DFT results

We ran revPBE+D3 on sphalerite-type CuF and found that its calculated VBM–CBM gap is 0.00 eV. When ThSi2-type BaGe2 in I41/amd (on the r2SCAN structure) is calculated with HISS, the calculated VBM–CBM gap is 0.00 eV. Experiment gives BaGe2 (orthorhombic, Pnma) a band gap of 1.0 eV. We ran B3LYP on Ga4SnS7 in Pc (on the r2SCAN structure) and found that its calculated VBM–CBM gap is 3.60 eV. Experiment gives it a band gap of 3.1 eV. We ran PBE0 on ZnSc2S4 in Fd-3m (on the r2SCAN structure) and found that its calculated VBM–CBM gap is 2.24 eV. Measurements on it find a band gap of 2.1 eV (spinel). We ran evGW0 on jalpaite (Ag3CuS2) (on the r2SCAN structure) and found that its calculated VBM–CBM gap is 1.00 eV. Experimentally, it has a band gap of 1.05 eV (room-temperature tetragonal, powder, 300 K, diffuse reflectance). When Ni2SiO4 in Fd-3m is calculated with HSE06, the calculated VBM–CBM gap is 4.94 eV. We ran G₀W₀@r2SCAN, plus r2SCAN's shift by spin-orbit coupling on K2Sn2S5 in C2/c (on the r2SCAN+rVV10 structure) and found that its calculated VBM–CBM gap is 2.81 eV. In experiments on it, the band gap is 2.36 eV (monoclinic). We ran B3LYP on Ce15B8N25 in R-3c and found that its calculated VBM–CBM gap is 0.81 eV.